{"compound": "monoclinic Y2BeO4", "space_group": "P21/c", "method": "r2SCAN", "total magnetic moment per atom [Bohr magnetons per atom]": 0.00}
{"compound": "CuV3O8", "space_group": "P-1", "method": "r2SCAN", "bulk modulus B_0 [GPa]": 58}
{"compound": "tetragonal NaCaSb", "space_group": "P4/nmm", "method": "r2SCAN", "relative total energy ΔE of the half-Heusler structure [meV atom⁻¹]": -8}
{"compound": "InSe", "space_group": "C2/m", "method": "r2SCAN+rVV10", "bulk modulus B_0 [GPa]": 26, "measured": "InSe (3-layer polytype, R3m): bulk modulus = 35 GPa (ultrasonic measurement)"}